1. SrS$_2$O (No. 41): DFT-HSE06 calculated VBM–CBM gap 2.49 eV
2. Sc$_3$Pd$_2$Ni (10-10) surface (No. 164), 7.9 Å thick: r2SCAN+rVV10 calculated VBM–CBM gap 0.00 eV
3. Au2Al (Fmmm): DFT-r2SCAN calculated VBM–CBM gap 0.00 eV [expt.: Au2Al (phase not stated): band gap = 0 eV (metallic, no gap)]
4. Ta$_2$NbW$_3$ (No. 65): DFT-PBEsol calculated VBM–CBM gap 0.00 eV
5. Ta$_3$Cu$_2$AuZn$_6$ (No. 65): HSE12s+SOC calculated VBM–CBM gap 0.00 eV
6. Ga$_3$AlN$_4$ (11-20) surface (No. 160), 4.7 Å thick: DFT-HSE06 calculated VBM–CBM gap 2.48 eV [expt.: Ga3AlN4 (alloy, P63mc): band gap = 3.95 eV (film, 106 nm, 300 K, spectroscopic ellipsometry)]
7. CrB-type ScSi (Cmcm), (100) surface, 4.0 Å film: DFT-HSE06 calculated VBM–CBM gap 0.00 eV [expt.: bulk ScSi (Cmcm): band gap = 0 eV (metallic, no gap)]
8. MnPt6Ni5 (P2/m), (001) surface, 12.9 Å film: DFT-HSE06 calculated VBM–CBM gap 0.00 eV